DFT results

According to revTPSS, tin incorporated on the silicon sublattice (site 1 of 2) in GeSi3O8 (#5) (1 in 6) (remark: doubtful: it includes the strain energy of another functional's geometry) has a substitution energy of 4.57 eV.
At the r2SCAN level, a neutral vacancy on the aluminum sublattice (site 2 of 3) in Al5Mo (#182) (48-atom cell, Mo-rich) (remark: doubtful) shows a ΔE_f of 1.70 eV.
According to optB88-vdW, a (100)-oriented surface of rutile-type SiO2 (4.2 Å film) has a computed direct gap E_g,dir of 4.420 eV. In experiments on bulk SiO2 (P42/mnm), the optical gap is 8.75 eV (single crystal, 290 K, optical absorption threshold).
At the r2SCAN level, the (100) surface of LaPd2As2 (I4/mmm) (8.7 Å film) shows an electron work function of 3.95 eV.